Calculated properties

LDA predicts that B2 CoSi (+1% uniaxial deformation along [001], cell otherwise fixed) has a net moment of 0.24 μB/atom. r²SCAN gives NiZnAl4 [#141] an energy of formation of -0.27 eV/atom. PBEsol+SOC predicts that AgNi2VS4 [#111] (under uniaxial strain of -1.2% in the [110] direction) has a computed band gap of 0.00 eV. HSE06 gives Al3PSb2 [#119] ((110) in-plane biaxial strain of +1%, no out-of-plane cell relaxation) a computed band gap of 1.44 eV. vdW-DF2 predicts that PbSnSSe [#160] has a lowest optical phonon at the zone centre (negative if imaginary) of 24.03 cm⁻¹. HSE06 predicts that Ag2ZnSn [#119] has a computed band gap of 0.00 eV. PET-MAD-S 1.6 (machine-learned potential) gives Li2SnS3 [#44] a shear modulus (Hill average) of 15.00 GPa, a Young's modulus (Hill average) of 39.28 GPa, a Poisson's ratio (Hill average) of 0.310, a longitudinal speed of sound in a polycrystal of 4.361 km/s, a transverse speed of sound in a polycrystal of 2.290 km/s and an elastic Debye temperature of 271.6 K. PBEsol predicts that Ag2InGaO4 [#166] (m/n superlattice, m = 2, n = 2) has a mean lattice thermal conductivity at 300 K of 11.77 W/(m K), a lattice thermal conductivity across the c axis at 300 K of 10.25 W/(m K), a lattice thermal conductivity along the c axis at 300 K of 14.81 W/(m K) and a mean lattice thermal conductivity at 300 K with a single isotope of each element of 11.85 W/(m K). B3LYP predicts that NaGaAs [#12] ((001) in-plane biaxial strain of -3%, no out-of-plane cell relaxation) has a computed smallest direct gap of 1.500 eV, an energy relative to the unstrained cell of 13.01 meV/atom and a mean in-plane stress, positive in tension of -3.063 GPa. r²SCAN+D3(BJ)-ATM gives AgPN2 [#122] an energy of formation of -0.21 eV/atom. HSE06 gives VPtAl2 [#123] a density of states within about 0.2 eV of the Fermi level of 0.497 states/eV per atom, a mean Fermi velocity of 4.502 10⁵ m/s, a shear modulus (Hill average) of 72.76 GPa, a Young's modulus (Hill average) of 192.6 GPa, an elastic constant C11 of 272.7 GPa and an elastic constant C12 of 152.7 GPa. HISS gives TaRh2 [#63] (biaxially strained by -2.4% in the (010) plane) a density of states within about 0.2 eV of the Fermi level of 0.422 states/eV per atom, an energy relative to the unstrained cell of 25.18 meV/atom and a mean in-plane stress, positive in tension of -11.22 GPa. r²SCAN+rVV10 gives Sn3Se4Te2 [P-3m1] a volume of 28.3 Å³/atom. PBEsol predicts that B1 AlN (biaxially strained by -1% in the (110) plane) has a computed band gap of 4.47 eV. In the lab, unstrained AlN (P63mc) shows a band gap of 6.1 eV (direct). PBEsol predicts that In2Al2NSb3 [#115] has a density of states within about 0.2 eV of the Fermi level of 0.184 states/eV per atom, a shear modulus (Hill average) of 21.05 GPa, a Young's modulus (Hill average) of 56.55 GPa, an elastic constant C11 of 86.97 GPa, an elastic constant C12 of 49.51 GPa and an elastic constant C13 of 48.14 GPa. PBEsol predicts that Pb2OFBr [#67] has a highest zone-centre vibration of the computed cell of 436.2 cm⁻¹. HSEsol predicts that TiNbWAl9 [#42] has a density of states within about 0.4 eV of the Fermi level of 0.150 states/eV per atom. rev-vdW-DF2 gives TiPt2Ga [#194] an energy of formation of -0.80 eV/atom. PBEsol+D3(BJ) predicts that Ga4AsPSb2 [#82] (under uniaxial strain of +1% in the [100] direction) has a computed band gap of 0.32 eV. r²SCAN gives HfGeO4 [Pmmm] a density of 7.868 g/cm³, a mean distance to the nearest neighbour of 1.959 Å, a lattice constant a of 3.056 Å, a lattice constant b of 6.566 Å, a lattice constant c of 6.629 Å and a mean distance from the Ge site to its 6 nearest neighbours of 1.965 Å. PBEsol gives TaVW2 [#10] a Poisson's ratio (Hill average) of 0.355, a longitudinal speed of sound in a polycrystal of 4.803 km/s, a transverse speed of sound in a polycrystal of 2.277 km/s and an elastic Debye temperature of 306.2 K. r²SCAN predicts that zinc-blende BeS [F-43m] (+1% biaxial strain in the (110) plane) has an energy relative to the unstrained cell of 2.013 meV/atom and a mean in-plane stress, positive in tension of 2.203 GPa. r²SCAN-L gives ferruccite (NaBF4) [#63] (1.5 GPa) a volume of 11.0 Å³/atom. Experiment gives NaBF4 (Cmcm) at ambient pressure a volume of 12.11 Å³/atom (diffraction). HISS predicts that Nb2WB6 [R-3m] (remark: without LO-TO splitting) has a top optical phonon of 896 cm-1.